Simulation summary

Formula & Space group & Case & Functional & Remark & Result & measured \\
\hline
MoNCl3 & P-1 & - & r2SCAN+rVV10 & - & unit-cell parameter a 7.737 angstrom; b-axis lattice constant 8.115 angstrom; c-axis lattice parameter 9.104 angstrom & a = 9.14, b = 7.67, c = 8.15 Å (X-ray diffraction, on the paper's own axes) \\
InTi$_{2}$ & No. 194 & - & DFT-PBEsol & - & electronic DOS in a window of about ±0.2 eV centered on the Fermi energy 1.341 states/eV per atom; G$_{H}$ 53.57 GPa; isotropic Young's modulus in the Voigt–Reuss–Hill (VRH) scheme 139.3 GPa; C$_{11}$ 196.6 GPa; C$_{12}$ 113.6 GPa; C$_{13}$ 48.90 GPa & - \\
W$_{3}$La$_{2}$O$_{12}$ & No. 15 & Cu$_{W}$ defect (4-fold site), site fraction 1/6 & DFT-HSE06 & - & calculated maximum bandgap in the neighbourhood of the Fermi energy 3.463 eV; calculated highest occupied to lowest unoccupied eigenvalue gap 3.463 eV; total magnetic moment per cell 1 Bohr magnetons; largest atomic spin magnetic moment 0.721 Bohr magnetons & - \\
(110)-oriented WRuO$_{5}$ surface & No. 51 & 4.0 Å slab & N12 & - & electronic DOS in a window of about ±0.2 eV centered on the Fermi energy 0.405 states/eV per atom & - \\
W$_{2}$TaS$_{4}$Se$_{2}$ & No. 8 & atomically thin sheet, thickness 1 layer & DFT-r2SCAN & doubtful: it includes the strain energy of another functional's geometry & formation enthalpy -0.90 eV atom⁻¹ & - \\
CrWCN & P3m1 & S substituting for N, 1 in 9 & DFT-HSE06 & - & electronic DOS in a window of about ±0.4 eV centered on the Fermi energy 0.375 states/eV per atom & - \\
(100)-oriented TaZr$_{3}$N$_{2}$ surface & No. 63 & 11.4 Å slab & DFT-PBEsol & - & surface energy 2.46 J/m² & - \\
NiSe2 & P-3m1 & sheet, 1 layer & LDA (VWN) & doubtful: the gap is so narrow that the bands may be crossed or inverted & calculated E$_{g}$^dir 0.691 eV & - \\
GaIn$_{2}$P$_{3}$ & No. 25 & V$_{In}$ (q = 0) defect (site 1 of 3), 24-atom supercell, referenced to the pure elements & WC & doubtful: it includes the strain energy of another functional's geometry & energy of formation 3.73 eV & - \\
Ga3AlP2Sb2 & R3m & (11-20) surface, 10.2 Å film & SevenNet-0 (machine-learned potential) & - & surface energy 0.41 J/m² & - \\
PtAgO2 & P2/m & - & DFT-PBEsol & doubtful: it relaxed to a cell whose proportions differ from the given one's by over 8% & calculated maximum bandgap in the neighbourhood of the Fermi energy 0.282 eV; calculated highest occupied to lowest unoccupied eigenvalue gap 0.282 eV & - \\
K3Na3Cd3Sn2PbS12 & C2 & - & MS2 & - & calculated VBM–CBM gap 1.98 eV & - \\
CaMg5P4 & P-3m1 & (11-20) surface, 8.4 Å film & DFT (LDA) & - & ionization potential 4.59 eV & - \\
Ti4VGa3 & I4/mcm & - & DFT-r2SCAN & doubtful & net spin moment 0.25 μ_B/atom & - \\
EuFeO3 & Pnma & (100) surface, 5.3 Å film & DFT-HSE06 & not the ground state & largest atomic spin magnetic moment 6.046 Bohr magnetons & - \\
VTi$_{4}$C$_{2}$N$_{3}$ & No. 160 & S$_{N}$ defect (site 3 of 3), site fraction 1/12 & DFT-r2SCAN & - & electronic DOS in a window of about ±0.4 eV centered on the Fermi energy 0.377 states/eV per atom & - \\